NbZrC (P3m1) by LDA -> calculated band gap 0.00 eV
CdMgSi₂P₄ (No. 82) by PET-MAD-S 1.6 (machine-learned potential) -> volume 21.1 Å³/atom
GaCu₂BTe₄ (No. 82), +0.5% strain applied along the [100] axis by r2SCAN+D4 -> energy relative to the unstrained cell 0.117 meV/atom, uniaxial stress, positive in tension 0.318 GPa
zinc selenide by r²SCAN -> mean lattice thermal conductivity at 300 K 20.09 W/(m K), mean lattice thermal conductivity at 300 K with a single isotope of each element 21.31 W/(m K) [experiment: thermal conductivity = 18 W/(m K) (300 K, CVD material)]
Mg3CdO4 (P-6m2) by PBEsol -> static dielectric constant 11.4
Ba2TlTaO6 (Fm-3m) by SCAN -> volume 14.9 Å³/atom
AuAgLaMg (No. 160) by N12-SX -> calculated band gap 0.00 eV
W₇Mo₂ (No. 164) by EAM (force field) -> elastic constant C44 151.5 GPa, Poisson's ratio (Hill average) 0.283, longitudinal speed of sound in a polycrystal 5.377 km/s, transverse speed of sound in a polycrystal 2.957 km/s, elastic Debye temperature 390.4 K
RuIr (No. 141) by HSE06 -> calculated band gap 0.00 eV
NiCoIn₂Sb₂ (No. 160), (101̄0) in-plane biaxial strain of +1%, no out-of-plane cell relaxation by PET-OMat-S (machine-learned potential) (remark: without LO-TO splitting) -> highest zone-center phonon 177 cm-1
cadmium gallium selenide (No. 111), using the CdGa₂S₄ cell parameters by r²SCAN -> lowest optical phonon at the zone centre (negative if imaginary) 50.68 cm⁻¹, mean electronic relative permittivity 6.938, long-wavelength refractive index (mean over directions) 2.634, birefringence (extraordinary less ordinary index) -0.032 [experiment: unstrained CdGa2Se4 (I-4): electronic permittivity = 6.2 (along c)]
Cd₃Zn₂S₃Te₂ (No. 5) by PET-OMAD-S (machine-learned potential) -> formation energy -0.55 eV/atom
Be2Ge2P3Sb (C2) by HSE06 -> lowest optical phonon at the zone centre (negative if imaginary) 115.0 cm⁻¹
AgCu₃Ca₈ (No. 89) by r²SCAN -> volume 29.2 Å³/atom
B1 indium nitride, +0.5% strain applied along the [111] axis by PBEsol -> calculated band gap 0.00 eV [experiment: unstrained InN (wurtzite, P63mc): band gap = 0.7 eV (298 K, approximate)]
Pd₂WV (No. 65) by HSE06 -> volume 14.4 Å³/atom
A15 V3Ge (Pm-3n), -2.4% uniaxial strain along [110] by HSE06 -> volume 13.1 Å³/atom [experiment: unstrained V3Ge (Pm-3n): volume = 13.65 Å³/atom (diffraction)]
AuRhSe2 (R-3m) by PET-OMat-S (machine-learned potential) -> elastic constant C44 4.83 GPa, Poisson's ratio (Hill average) 0.407, longitudinal speed of sound in a polycrystal 3.497 km/s, transverse speed of sound in a polycrystal 1.382 km/s, elastic Debye temperature 164.7 K
YO₂ (No. 12) by LDA -> volume 12.1 Å³/atom [experiment: YO2 (P21/c): volume = 17.16 Å³/atom (diffraction)]
Al₃Pt₂Ru (No. 123) by vdW-DF3-opt1 -> volume 14.1 Å³/atom
AlB2-type chromium diboride by PBEsol -> density of states within about 0.4 eV of the Fermi level 0.750 states/eV per atom, spin polarisation near the Fermi level 43.80 %, highest zone-centre vibration of the computed cell 948.0 cm⁻¹, largest spin moment on one atom 0.602 μB [experiment: ordered moment = 0.5 μB (hexagonal C32 (AlB2-type), single crystal, for Cr, neutron scattering)]
In₂IrSr (No. 63) by PBEsol -> volume 23.5 Å³/atom
scandium disilicide (No. 191) by HSE06 -> density of states within about 0.2 eV of the Fermi level 0.550 states/eV per atom, mean Fermi velocity 6.756 10⁵ m/s
shcherbinaite (vanadium(V) oxide) by PBEsol0 -> calculated band gap 4.13 eV [experiment: optical gap = 2.38 eV (orthorhombic layered (Pmmn), optical reflectance)]